Relaxed structures from a DFT study of Ni on Sb's site in Sb2Te3 (R-3m)

They can include metastable forms and reference structures, such as a clean host or a free molecule. Learned potentials proposed many of the starting structures, and made any amorphous part.

A periodic cell (NiSb19Te30, charge -1, net moment 2 μB), relaxed in r2SCAN+rVV10:
50
Lattice="10.7161 -3.7122 0 -4.2864 2.4748 -10.3073 0 14.8487 0" pbc="T T T"
Te -2.146 6.194 -10.27
Te 2.151 6.175 -10.286
Te 6.431 6.182 -10.275
Te 2.153 13.757 -10.252
Te 0.118 2.402 -10.218
Te 4.155 2.408 -10.217
Ni 2.117 1.205 -8.543
Sb 0.045 12.419 -8.362
Sb 4.268 12.413 -8.361
Sb -2.094 16.075 -8.358
Sb 6.361 1.232 -8.309
Sb 0.013 4.876 -8.308
Sb 4.256 4.898 -8.312
Sb -2.13 8.661 -8.273
Sb 2.148 8.65 -8.302
Sb 6.444 8.682 -8.299
Te 4.025 0.141 -6.893
Te 2.125 3.376 -6.923
Te 0.186 14.953 -6.896
Te -2.165 3.696 -6.617
Te 6.41 3.714 -6.599
Te 0.008 7.414 -6.6
Te 4.255 7.426 -6.62
Te -2.14 11.205 -6.606
Te 2.125 11.18 -6.636
Te 6.406 11.181 -6.644
Te 6.422 -1.213 -3.747
Te 0.021 9.874 -3.67
Te 4.29 9.891 -3.686
Te 8.616 9.926 -3.715
Te 2.16 13.627 -3.685
Te 0.057 2.503 -3.614
Te 4.31 2.493 -3.638
Te 8.601 2.453 -3.642
Te 2.14 6.137 -3.612
Te 6.448 6.187 -3.649
Sb 8.597 -2.462 -2.002
Sb 6.436 1.247 -1.98
Sb 6.437 8.713 -1.967
Sb -0.003 12.382 -1.99
Sb 4.296 12.386 -2.032
Sb 2.187 1.233 -1.925
Sb -0.031 4.944 -1.867
Sb 4.271 4.972 -1.913
Sb 8.558 4.969 -1.938
Sb 2.122 8.65 -1.942
Te -0.01 0.017 -0.033
Te 4.29 7.425 0
Te 8.564 7.432 -0.015
Te 2.133 11.146 -0.015

A periodic cell (NiSb19Te30, charge +1), relaxed in r2SCAN+rVV10 with forces of up to 0.19 eV/Å left:
50
Lattice="10.7161 -3.7122 0 -4.2864 2.4748 -10.3073 0 14.8487 0" pbc="T T T"
Te 2.148 6.17 -10.272
Te 6.442 6.199 -10.252
Te 0.002 9.903 -10.281
Te 2.151 13.753 -10.293
Te 4.088 2.381 -10.192
Te -2.138 6.225 -10.219
Te 0.222 2.352 -10.145
Ni 2.113 1.255 -8.667
Sb 4.264 12.389 -8.391
Sb -2.109 16.123 -8.374
Sb 6.359 1.275 -8.333
Sb -0.002 4.895 -8.291
Sb 4.296 4.929 -8.303
Sb 2.156 8.647 -8.274
Sb 6.449 8.724 -8.257
Sb 0.039 12.389 -8.335
Sb -2.11 8.67 -8.215
Te 3.85 0.225 -7.012
Te 0.343 15.051 -7.009
Te 2.144 3.249 -6.934
Te -2.189 3.713 -6.606
Te 6.414 3.726 -6.579
Te 0.025 7.409 -6.551
Te 4.276 7.448 -6.582
Te 2.133 11.187 -6.624
Te 6.405 11.226 -6.621
Te -2.131 11.28 -6.541
Te 6.423 -1.195 -3.769
Te 4.275 2.549 -3.673
Te 6.449 6.157 -3.671
Te 0.004 9.871 -3.655
Te 4.278 9.895 -3.707
Te 8.596 9.909 -3.74
Te 2.151 13.64 -3.715
Te 8.616 2.442 -3.637
Te 0.078 2.501 -3.617
Te 2.142 6.165 -3.611
Sb 4.293 12.378 -2.063
Sb 8.586 -2.479 -2.012
Sb 2.154 1.251 -2
Sb 6.428 1.267 -2.003
Sb 6.426 8.703 -1.979
Sb 0.001 12.378 -1.972
Sb 0.004 5.014 -1.861
Sb 4.295 4.982 -1.892
Sb 8.555 4.973 -1.923
Sb 2.123 8.697 -1.921
Te 10.702 -3.669 -0.024
Te 8.557 7.433 -0.021
Te 2.139 11.183 -0.021

A periodic cell (NiSb19Te30, charge -2, net moment 1 μB), relaxed in r2SCAN+rVV10 with forces of up to 0.11 eV/Å left:
50
Lattice="10.7161 -3.7122 0 -4.2864 2.4748 -10.3073 0 14.8487 0" pbc="T T T"
Te -2.146 6.18 -10.254
Te 2.152 6.169 -10.281
Te 6.416 6.179 -10.265
Te -0.005 9.897 -10.297
Te 2.145 13.686 -10.295
Te 0.114 2.397 -10.207
Te 4.089 2.353 -10.119
Sb 0.044 12.432 -8.365
Sb -2.048 16.076 -8.353
Sb 6.353 1.234 -8.306
Ni 2.186 1.343 -8.288
Sb 4.237 4.924 -8.251
Sb -2.167 8.69 -8.276
Sb 2.131 8.663 -8.314
Sb 6.431 8.678 -8.31
Sb 4.286 12.413 -8.33
Sb 0.024 4.917 -8.245
Te 0.245 14.971 -6.919
Te 4.048 0.126 -6.844
Te 2.121 3.505 -6.784
Te -2.149 3.682 -6.609
Te 6.403 3.701 -6.583
Te -0.019 7.436 -6.586
Te 4.24 7.434 -6.604
Te -2.156 11.204 -6.606
Te 2.12 11.176 -6.638
Te 6.404 11.165 -6.645
Te 6.419 -1.233 -3.707
Te 6.44 6.139 -3.66
Te 0.017 9.85 -3.681
Te 4.278 9.873 -3.668
Te 8.609 9.928 -3.696
Te 2.155 13.635 -3.663
Te 4.325 2.441 -3.61
Te 8.607 2.417 -3.643
Te 0.062 2.486 -3.579
Te 2.128 6.084 -3.622
Sb 8.599 -2.442 -1.953
Sb 6.467 1.227 -1.957
Sb 2.112 8.637 -1.96
Sb -0.013 12.393 -2.019
Sb 4.278 12.392 -1.992
Sb -0.023 4.918 -1.873
Sb 4.309 4.967 -1.934
Sb 8.527 4.97 -1.944
Sb 6.428 8.797 -1.882
Sb 2.224 1.233 -1.84
Te 8.554 7.428 -0.008
Te 2.126 11.12 -0.012
Te 10.708 11.13 -0.017

A periodic cell (NiSb19Te30, net moment 1 μB), relaxed in r2SCAN+rVV10 with forces of up to 0.20 eV/Å left:
50
Lattice="10.7161 -3.7122 0 -4.2864 2.4748 -10.3073 0 14.8487 0" pbc="T T T"
Te -2.134 6.193 -10.278
Te 2.15 6.17 -10.297
Te 6.436 6.194 -10.288
Te 0.148 2.383 -10.187
Te 4.134 2.396 -10.157
Ni 2.138 1.294 -8.49
Sb -2.067 16.106 -8.352
Sb 6.344 1.243 -8.303
Sb 0.019 4.89 -8.259
Sb 4.246 4.914 -8.273
Sb -2.139 8.654 -8.292
Sb 2.139 8.656 -8.301
Sb 6.422 8.72 -8.263
Sb 0.027 12.429 -8.347
Sb 4.272 12.438 -8.349
Te 4.062 0.135 -6.859
Te 0.228 14.971 -6.905
Te 2.13 3.491 -6.801
Te -2.152 3.686 -6.583
Te 6.427 3.725 -6.58
Te -0.001 7.428 -6.58
Te 4.246 7.448 -6.578
Te -2.153 11.205 -6.594
Te 2.116 11.19 -6.639
Te 6.405 11.187 -6.613
Te 6.404 -1.224 -3.763
Te 4.305 2.478 -3.672
Te 6.437 6.163 -3.685
Te 0.006 9.886 -3.677
Te 4.272 9.9 -3.704
Te 8.602 9.922 -3.742
Te 2.154 13.632 -3.721
Te 8.599 2.448 -3.646
Te 0.054 2.495 -3.633
Te 2.121 6.151 -3.624
Sb 8.589 -2.466 -2.019
Sb 2.168 1.248 -1.959
Sb 6.426 1.251 -2.012
Sb 6.427 8.728 -1.965
Sb -0.003 12.396 -2.002
Sb 4.281 12.398 -2.033
Sb -0.013 4.967 -1.857
Sb 4.279 4.971 -1.936
Sb 8.538 4.981 -1.945
Sb 2.115 8.684 -1.928
Te -0.014 0.032 -0.032
Te 4.298 7.426 -0.013
Te 8.557 7.456 -0.02
Te 2.119 11.158 -0.028
Te 6.44 11.207 -0.008

A periodic cell (NiSb19Te30, charge -2, net moment 1 μB), relaxed in r2SCAN+rVV10 with forces of up to 0.11 eV/Å left:
50
Lattice="10.7161 -3.7122 0 -4.2864 2.4748 -10.3073 0 14.8487 0" pbc="T T T"
Te -2.121 6.175 -10.28
Te 2.174 6.167 -10.304
Te -4.276 9.892 -10.294
Te 0.22 2.353 -10.155
Te 4.166 2.379 -10.189
Sb 2.144 8.668 -8.351
Sb 0.047 12.432 -8.362
Sb 4.294 12.425 -8.363
Sb -2.027 16.081 -8.374
Sb 6.369 1.242 -8.325
Ni 2.118 1.408 -8.262
Sb 0.043 4.92 -8.262
Sb 4.25 4.94 -8.277
Sb -2.15 8.678 -8.323
Sb 6.445 8.695 -8.333
Te 4.026 0.166 -6.906
Te 0.24 14.957 -6.91
Te 2.149 3.553 -6.768
Te 2.143 11.168 -6.661
Te 6.42 11.173 -6.671
Te -2.125 3.675 -6.617
Te 6.425 3.699 -6.61
Te 0.003 7.44 -6.613
Te 4.268 7.435 -6.634
Te -2.132 11.192 -6.638
Te 6.44 -1.24 -3.719
Te 8.636 2.4 -3.661
Te 6.467 6.12 -3.693
Te 0.045 9.854 -3.71
Te 4.303 9.878 -3.687
Te 8.642 9.922 -3.726
Te 2.193 13.626 -3.684
Te 4.345 2.444 -3.643
Te 0.1 2.469 -3.608
Te 2.154 6.098 -3.647
Sb 8.607 -2.462 -1.964
Sb 6.471 1.231 -1.972
Sb 4.309 4.974 -1.963
Sb 8.549 4.968 -1.983
Sb 2.13 8.628 -2.003
Sb 0.014 12.393 -2.027
Sb 4.299 12.395 -1.989
Sb 2.215 1.251 -1.906
Sb -0.032 4.918 -1.851
Sb 6.454 8.783 -1.932
Te 6.463 11.161 -0.052
Te 4.307 7.419 -0.015
Te 8.581 7.421 -0.033
Te 2.151 11.123 -0.03
Te 0.02 14.837 -0.036

A periodic cell (NiSb19Te30, charge -2, net moment 1 μB), relaxed in r2SCAN+rVV10 with forces of up to 0.10 eV/Å left:
50
Lattice="10.7161 -3.7122 0 -4.2864 2.4748 -10.3073 0 14.8487 0" pbc="T T T"
Te -2.136 6.172 -10.268
Te 2.161 6.164 -10.304
Te 6.424 6.173 -10.287
Te 2.148 13.722 -10.289
Te 0.147 2.373 -10.213
Te 4.131 2.362 -10.175
Ni 2.144 1.259 -8.407
Sb 0.038 12.414 -8.383
Sb 4.276 12.406 -8.365
Sb -2.051 16.067 -8.376
Sb 6.356 1.228 -8.333
Sb 0.033 4.882 -8.276
Sb 4.24 4.913 -8.274
Sb -2.161 8.675 -8.288
Sb 2.134 8.651 -8.33
Sb 6.431 8.679 -8.329
Te 4.037 0.129 -6.891
Te 2.135 3.434 -6.857
Te 0.216 14.937 -6.927
Te 2.123 11.165 -6.659
Te 6.407 11.161 -6.675
Te -2.144 3.673 -6.63
Te 6.408 3.695 -6.601
Te -0.009 7.426 -6.612
Te 4.243 7.427 -6.619
Te -2.156 11.203 -6.626
Te 6.42 -1.238 -3.73
Te 8.624 2.411 -3.667
Te 6.451 6.14 -3.67
Te 0.027 9.849 -3.709
Te 4.29 9.86 -3.691
Te 8.618 9.923 -3.724
Te 2.164 13.631 -3.682
Te 0.076 2.487 -3.601
Te 4.334 2.452 -3.641
Te 2.136 6.084 -3.634
Sb 8.593 -2.46 -1.973
Sb 6.463 1.226 -1.986
Sb 8.542 4.957 -1.963
Sb 2.114 8.628 -1.984
Sb -0.009 12.381 -2.038
Sb 4.279 12.382 -2.007
Sb 2.208 1.243 -1.892
Sb -0.028 4.914 -1.867
Sb 4.307 4.968 -1.948
Sb 6.441 8.786 -1.915
Te 4.292 7.419 -0.014
Te 8.559 7.424 -0.036
Te 2.128 11.118 -0.033
Te -0.001 14.84 -0.042

A periodic cell (NiSb19Te30, charge -3), relaxed in r2SCAN+rVV10:
50
Lattice="10.7161 -3.7122 0 -4.2864 2.4748 -10.3073 0 14.8487 0" pbc="T T T"
Te -2.114 6.192 -10.303
Te 0.004 9.911 -10.301
Sb 4.229 4.796 -8.364
Sb 2.148 8.674 -8.35
Sb 0.079 12.52 -8.357
Sb -2.125 15.961 -8.369
Sb 0.086 5.003 -8.263
Sb 6.395 8.631 -8.292
Sb -2.163 8.689 -8.301
Sb 4.317 12.445 -8.252
Sb 6.451 1.117 -8.239
Ni -0.053 2.472 -7.847
Te 4.265 0.046 -6.713
Te 2.056 3.601 -6.704
Te 4.232 7.334 -6.679
Te 0.049 14.961 -6.704
Te 6.411 3.654 -6.62
Te -0.004 7.578 -6.555
Te 6.355 11.079 -6.581
Te -2.173 11.18 -6.637
Te 2.132 11.21 -6.633
Te -2.041 3.621 -6.546
Te 6.471 -1.258 -3.746
Te 0.072 2.449 -3.656
Te 8.655 2.449 -3.694
Te 2.2 6.126 -3.703
Te 6.467 6.148 -3.687
Te 4.314 9.846 -3.697
Te 0.04 9.889 -3.721
Te 8.618 9.865 -3.732
Te 2.196 13.628 -3.68
Te 4.351 2.444 -3.642
Sb 8.654 -2.489 -2.062
Sb 6.54 1.211 -1.993
Sb 4.284 4.96 -1.983
Sb 8.544 4.97 -1.986
Sb 2.137 8.589 -1.998
Sb 4.326 12.331 -2.01
Sb 0.025 12.37 -2.024
Sb -0.035 4.866 -1.866
Sb 6.45 8.749 -1.881
Sb 2.27 1.201 -1.833
Te 4.442 -0.053 -0.067
Te 2.156 11.073 -0.051
Te 8.587 -0.084 -0.023
Te 6.481 3.69 -0.018
Te 0.006 7.398 -0.001
Te 8.588 7.426 -0.022
Te 6.468 11.171 -0.034
Te 0.012 14.839 -0.037

A periodic cell (NiSb19Te30, charge -2, net moment 1 μB), relaxed in r2SCAN+rVV10 with forces of up to 0.11 eV/Å left:
50
Lattice="10.7161 -3.7122 0 -4.2864 2.4748 -10.3073 0 14.8487 0" pbc="T T T"
Te -2.138 6.19 -10.263
Te 2.16 6.182 -10.294
Te 6.426 6.187 -10.282
Te 2.146 13.766 -10.264
Te 0.141 2.382 -10.212
Te 4.155 2.396 -10.204
Ni 2.117 1.197 -8.466
Sb 0.034 12.422 -8.373
Sb 4.267 12.419 -8.365
Sb -2.076 16.07 -8.368
Sb 6.355 1.236 -8.319
Sb 0.032 4.868 -8.292
Sb 4.235 4.913 -8.273
Sb -2.144 8.674 -8.271
Sb 2.139 8.659 -8.313
Sb 6.433 8.689 -8.323
Te 4.029 0.143 -6.891
Te 2.132 3.378 -6.906
Te 0.173 14.932 -6.903
Te 6.404 11.174 -6.669
Te -2.151 3.689 -6.625
Te 6.41 3.715 -6.596
Te 0 7.43 -6.609
Te 4.239 7.437 -6.613
Te -2.156 11.218 -6.616
Te 2.122 11.186 -6.649
Te 6.414 -1.216 -3.723
Te 8.621 2.44 -3.654
Te 6.449 6.172 -3.657
Te 0.033 9.865 -3.699
Te 4.293 9.874 -3.696
Te 8.617 9.931 -3.717
Te 2.163 13.642 -3.678
Te 0.073 2.512 -3.607
Te 4.321 2.482 -3.638
Te 2.136 6.108 -3.617
Sb 8.584 -2.464 -1.97
Sb 6.444 1.243 -1.976
Sb 2.118 8.629 -1.973
Sb -0.003 12.383 -2.025
Sb 4.281 12.385 -2.007
Sb 2.191 1.256 -1.905
Sb 4.291 4.981 -1.928
Sb 8.554 4.964 -1.944
Sb 6.444 8.758 -1.937
Sb -0.049 4.918 -1.845
Te -0.007 0.011 -0.038
Te 4.297 7.437 -0.009
Te 8.561 7.442 -0.029
Te 2.125 11.135 -0.022

A periodic cell (NiSb37Te57, charge -1, net moment 2 μB), relaxed in r2SCAN+rVV10:
95
Lattice="-4.2864 9.8991 -10.3073 -15.0026 3.7122 0 -4.2864 12.3739 10.3073" pbc="T T T"
Sb -12.859 12.374 -8.35
Sb -8.578 12.372 -8.354
Sb -17.151 12.363 -8.345
Te -4.281 7.409 -6.666
Te -14.989 11.135 -6.668
Te -10.707 11.136 -6.666
Te -6.43 11.14 -6.669
Te -17.14 14.851 -6.67
Te -12.841 14.858 -6.677
Te -8.574 14.866 -6.671
Te -10.713 6.183 -3.658
Te -17.146 9.9 -3.658
Te -12.849 9.903 -3.661
Te -4.289 9.9 -3.672
Te -12.862 17.309 -3.675
Te -8.555 17.327 -3.651
Te -6.41 6.188 -3.647
Te -8.558 9.907 -3.649
Te -15.006 13.612 -3.647
Te -10.673 13.597 -3.628
Te -6.43 13.615 -3.644
Te -17.153 17.307 -3.637
Sb -12.853 4.952 -1.978
Sb -8.553 4.954 -1.969
Sb -14.982 8.665 -1.976
Sb -10.696 8.669 -1.975
Sb -6.405 8.673 -1.964
Sb -17.131 12.37 -1.982
Sb -12.831 12.377 -1.956
Sb -19.291 16.085 -1.97
Sb -10.708 16.087 -1.955
Sb -6.423 16.097 -1.957
Sb -17.139 19.805 -1.96
Sb -12.852 19.784 -1.978
Sb -8.568 19.803 -1.968
Sb -4.265 5.006 -1.928
Sb -8.525 12.358 -1.93
Sb -15.04 16.057 -1.929
Te -15 3.717 0.005
Te -10.71 3.71 -0.008
Te -6.425 3.71 -0.021
Te -2.139 3.716 -0.014
Te -12.855 7.424 -0.014
Te -8.568 7.422 -0.02
Te -15.001 11.13 -0.024
Te -10.713 11.133 -0.02
Te -12.849 14.835 -0.002
Te -8.573 14.835 -0.004
Te -19.285 18.548 -0.007
Te -15.004 18.562 -0.003
Te -10.714 18.553 0.009
Te -21.429 22.269 0.006
Te -17.144 22.266 0
Te -12.862 22.265 0.005
Te -4.288 7.585 0.068
Te -6.291 11.041 0.075
Te -17.257 14.774 0.057
Ni -4.298 9.88 1.753
Sb -6.412 6.223 1.949
Sb -17.184 9.944 1.941
Sb -8.526 9.883 1.949
Sb -15.015 6.195 1.961
Sb -10.713 6.183 1.959
Sb -12.866 9.892 1.965
Sb -6.405 13.53 1.956
Sb -15.071 13.581 1.965
Sb -10.729 13.581 1.971
Sb -17.194 17.263 1.963
Sb -12.883 17.298 1.959
Sb -8.571 17.288 1.966
Sb -19.3 21.005 1.97
Sb -15.026 21.01 1.969
Sb -10.725 21.016 1.957
Te -6.213 8.771 3.408
Te -17.409 12.512 3.371
Te -19.291 15.762 3.365
Te -15.014 8.695 3.631
Te -10.697 8.662 3.625
Te -8.555 12.348 3.648
Te -6.412 16.043 3.644
Te -15.021 16.057 3.644
Te -10.719 16.069 3.644
Te -12.858 19.782 3.643
Te -12.875 12.358 3.652
Te -17.158 19.766 3.654
Te -19.294 18.543 6.647
Te -15.01 11.142 6.662
Te -10.712 11.129 6.652
Te -6.42 11.153 6.664
Te -17.151 14.843 6.658
Te -12.857 14.842 6.656
Te -8.571 14.892 6.687
Sb -14.996 13.617 8.34
Sb -10.7 13.621 8.347
Sb -6.423 13.631 8.355

A periodic cell (NiSb37Te57, charge -3), relaxed in r2SCAN+rVV10:
95
Lattice="-4.2864 9.8991 -10.3073 -15.0026 3.7122 0 -4.2864 12.3739 10.3073" pbc="T T T"
Te -4.285 9.896 -10.28
Sb -17.173 12.374 -8.365
Sb -8.589 12.362 -8.359
Sb -12.863 12.394 -8.31
Te -4.312 7.437 -6.664
Te -6.449 11.131 -6.677
Te -17.173 14.817 -6.663
Te -12.836 14.879 -6.652
Te -14.987 11.177 -6.631
Te -10.704 11.15 -6.647
Te -8.578 14.9 -6.634
Te -12.854 17.316 -3.657
Te -10.714 6.185 -3.639
Te -6.407 6.156 -3.631
Te -17.133 9.938 -3.598
Te -12.841 9.903 -3.63
Te -8.549 9.918 -3.612
Te -4.282 9.918 -3.607
Te -15.015 13.63 -3.602
Te -10.712 13.617 -3.616
Te -6.41 13.606 -3.583
Te -17.093 17.321 -3.58
Te -8.549 17.333 -3.625
Sb -12.849 4.953 -1.951
Sb -10.664 8.679 -1.967
Sb -12.856 19.737 -1.99
Sb -8.532 4.982 -1.947
Sb -14.964 8.672 -1.913
Sb -6.377 8.658 -1.916
Sb -17.078 12.383 -1.948
Sb -12.767 12.37 -1.925
Sb -10.728 16.044 -1.937
Sb -19.227 16.102 -1.895
Sb -6.414 16.094 -1.945
Sb -17.12 19.823 -1.916
Sb -8.571 19.787 -1.944
Sb -4.27 5.098 -1.815
Sb -8.463 12.34 -1.817
Sb -15.059 16.038 -1.816
Te -6.328 11.075 -0.063
Te -10.714 3.712 0.016
Te -6.431 3.732 0
Te -2.134 3.729 0.017
Te -12.851 7.421 0.014
Te -8.57 7.397 -0.005
Te -4.282 7.48 0.011
Te -14.99 11.141 0.03
Te -10.707 11.123 -0.001
Te -12.8 14.813 0.049
Te -8.563 14.853 0.014
Te -19.253 18.573 0.03
Te -10.719 18.554 0.029
Te -21.421 22.266 0.037
Te -17.131 22.287 0.046
Te -12.864 22.287 0.025
Te -17.174 14.816 0.053
Te -14.989 18.558 0.061
Sb -15.032 6.176 1.944
Sb -10.76 21 1.945
Sb -10.726 6.174 2.02
Sb -6.377 6.301 1.994
Sb -12.864 9.863 2.013
Sb -10.681 13.576 1.976
Sb -17.254 17.202 1.995
Sb -12.901 17.274 1.974
Sb -8.577 17.32 1.999
Sb -15.049 20.994 2.004
Sb -19.3 21.058 2.027
Sb -8.562 9.789 2.062
Sb -17.153 10.003 2.058
Sb -15.1 13.531 2.088
Sb -6.351 13.663 2.071
Ni -6.418 11.127 2.454
Te -15.02 8.653 3.65
Te -6.362 8.761 3.634
Te -17.212 12.412 3.638
Te -19.346 15.954 3.611
Te -10.817 8.584 3.746
Te -8.444 12.28 3.739
Te -12.818 12.361 3.666
Te -10.697 16.043 3.664
Te -15.023 16.057 3.686
Te -17.15 19.775 3.678
Te -12.858 19.766 3.663
Te -6.432 16.233 3.761
Te -14.973 11.129 6.703
Te -10.705 11.147 6.674
Te -6.409 11.131 6.699
Te -17.13 14.838 6.69
Te -12.853 14.844 6.674
Te -8.549 14.845 6.683
Te -19.284 18.586 6.686
Sb -10.658 13.668 8.347
Sb -14.96 13.624 8.385
Sb -6.45 13.662 8.369

A periodic cell (NiSb37Te57, charge -2, net moment 1 μB), relaxed in r2SCAN+rVV10:
95
Lattice="-4.2864 9.8991 -10.3073 -15.0026 3.7122 0 -4.2864 12.3739 10.3073" pbc="T T T"
Te -4.288 9.907 -10.288
Sb -17.155 12.385 -8.342
Sb -12.857 12.399 -8.339
Sb -8.575 12.386 -8.349
Te -4.284 7.421 -6.651
Te -14.991 11.155 -6.653
Te -10.704 11.156 -6.656
Te -6.429 11.154 -6.663
Te -17.141 14.865 -6.662
Te -12.828 14.885 -6.665
Te -8.574 14.88 -6.654
Te -10.721 6.192 -3.647
Te -6.412 6.208 -3.628
Te -17.147 9.917 -3.628
Te -12.856 9.913 -3.649
Te -8.558 9.923 -3.629
Te -4.28 9.922 -3.639
Te -15.013 13.627 -3.619
Te -10.677 13.597 -3.615
Te -6.431 13.623 -3.609
Te -17.151 17.315 -3.601
Te -12.886 17.304 -3.636
Te -8.565 17.328 -3.631
Sb -12.864 4.955 -1.969
Sb -8.547 4.971 -1.964
Sb -14.99 8.67 -1.971
Sb -10.695 8.683 -1.968
Sb -12.811 12.396 -1.95
Sb -12.864 19.781 -1.954
Sb -8.588 19.81 -1.956
Sb -4.274 5.098 -1.852
Sb -6.398 8.703 -1.934
Sb -8.468 12.332 -1.851
Sb -17.119 12.396 -1.944
Sb -19.282 16.103 -1.928
Sb -15.046 16.062 -1.878
Sb -10.71 16.063 -1.94
Sb -6.428 16.106 -1.937
Sb -17.137 19.816 -1.934
Te -10.711 3.715 0.002
Te -6.428 3.716 -0.015
Te -2.141 3.719 -0.009
Te -12.853 7.428 -0.005
Te -8.566 7.433 -0.01
Te -4.284 7.525 0.03
Te -14.995 11.129 -0.008
Te -10.709 11.142 -0.006
Te -12.848 14.839 0.021
Te -8.577 14.847 0.015
Te -19.29 18.566 0.028
Te -15.008 18.57 0.03
Te -10.721 18.555 0.03
Te -21.435 22.281 0.024
Te -17.146 22.281 0.026
Te -12.866 22.272 0.019
Te -6.293 11.065 0.095
Te -17.303 14.762 0.136
Sb -15.014 6.203 1.959
Sb -10.702 6.199 1.969
Sb -6.396 6.253 1.964
Sb -12.846 9.896 1.977
Sb -8.496 9.906 1.961
Sb -17.164 9.954 1.973
Ni -4.235 10.008 2.029
Sb -15.082 13.573 1.988
Sb -10.722 13.586 1.993
Sb -6.401 13.587 2.011
Sb -17.209 17.289 2.021
Sb -12.894 17.298 1.98
Sb -8.581 17.305 1.977
Sb -19.293 21.04 1.975
Sb -15.027 21.03 1.987
Sb -10.727 21.023 1.966
Te -6.179 8.808 3.417
Te -17.38 12.493 3.418
Te -19.304 15.888 3.476
Te -15.005 8.699 3.642
Te -10.681 8.665 3.636
Te -8.552 12.349 3.677
Te -12.867 12.355 3.668
Te -15.027 16.052 3.672
Te -10.717 16.069 3.666
Te -6.42 16.072 3.669
Te -17.159 19.801 3.679
Te -12.861 19.791 3.658
Te -15.011 11.146 6.681
Te -10.723 11.114 6.672
Te -6.433 11.139 6.677
Te -17.155 14.836 6.674
Te -12.857 14.847 6.667
Te -8.57 14.866 6.686
Te -19.299 18.54 6.653
Sb -10.672 13.645 8.34
Sb -14.991 13.62 8.358
Sb -6.451 13.648 8.351

A periodic cell (NiSb37Te57, charge -1, net moment 2 μB), relaxed in r2SCAN+rVV10:
95
Lattice="-4.2864 9.8991 -10.3073 -15.0026 3.7122 0 -4.2864 12.3739 10.3073" pbc="T T T"
Te -19.286 13.611 -10.303
Sb -17.142 12.372 -8.327
Sb -12.855 12.386 -8.326
Sb -8.573 12.378 -8.337
Te -4.283 7.413 -6.63
Te -14.996 11.135 -6.627
Te -10.712 11.134 -6.633
Te -6.434 11.145 -6.632
Te -17.149 14.856 -6.626
Te -12.846 14.874 -6.627
Te -8.571 14.874 -6.631
Te -10.709 6.179 -3.694
Te -6.415 6.187 -3.682
Te -17.143 9.901 -3.686
Te -12.849 9.898 -3.7
Te -8.557 9.902 -3.681
Te -4.28 9.899 -3.706
Te -14.995 13.611 -3.683
Te -10.677 13.597 -3.669
Te -6.422 13.606 -3.681
Te -17.142 17.31 -3.682
Te -12.862 17.308 -3.669
Te -8.575 17.324 -3.688
Sb -12.858 4.944 -1.996
Sb -8.561 4.947 -1.984
Sb -4.276 4.993 -1.951
Sb -14.99 8.653 -1.996
Sb -10.707 8.662 -1.989
Sb -6.412 8.666 -1.98
Sb -17.135 12.375 -1.987
Sb -12.835 12.365 -1.969
Sb -19.285 16.079 -1.984
Sb -15.031 16.059 -1.957
Sb -10.714 16.072 -1.967
Sb -6.44 16.092 -1.984
Sb -17.147 19.803 -1.99
Sb -12.865 19.779 -1.99
Sb -8.579 19.794 -1.991
Sb -8.534 12.355 -1.948
Te -10.71 3.711 -0.004
Te -6.425 3.711 -0.02
Te -2.14 3.712 -0.019
Te -12.856 7.426 -0.012
Te -8.569 7.422 -0.019
Te -14.998 11.127 -0.023
Te -10.711 11.134 -0.018
Te -12.854 14.839 -0.01
Te -8.572 14.834 -0.004
Te -10.717 18.549 0.01
Te -19.287 18.553 -0.013
Te -15.004 18.554 -0.014
Te -21.428 22.268 0.005
Te -17.146 22.268 0
Te -12.862 22.269 0.01
Te -4.283 7.586 0.075
Te -6.285 11.049 0.075
Te -17.264 14.771 0.058
Ni -4.292 9.889 1.786
Sb -15.008 6.201 1.977
Sb -10.707 6.194 1.986
Sb -6.4 6.24 1.97
Sb -12.856 9.896 1.991
Sb -8.507 9.886 1.975
Sb -17.175 9.951 1.966
Sb -6.397 13.541 1.968
Sb -15.069 13.597 1.967
Sb -10.726 13.589 1.984
Sb -17.184 17.259 1.961
Sb -12.876 17.303 1.975
Sb -8.563 17.293 1.982
Sb -19.293 21.008 1.989
Sb -15.022 21.011 1.981
Sb -10.719 21.023 1.974
Te -6.203 8.785 3.425
Te -17.39 12.509 3.409
Te -19.285 15.792 3.408
Te -15.013 8.69 3.678
Te -10.69 8.661 3.681
Te -12.89 12.366 3.681
Te -8.557 12.353 3.681
Te -6.416 16.046 3.683
Te -15.028 16.062 3.675
Te -10.72 16.069 3.68
Te -17.165 19.756 3.683
Te -12.864 19.785 3.679
Te -15.022 11.145 6.611
Te -10.708 11.133 6.614
Te -6.426 11.123 6.618
Te -17.15 14.84 6.614
Te -12.85 14.84 6.615
Te -8.564 14.875 6.646
Te -19.288 18.529 6.607
Sb -15.004 13.612 8.316
Sb -10.709 13.62 8.338
Sb -6.428 13.609 8.333
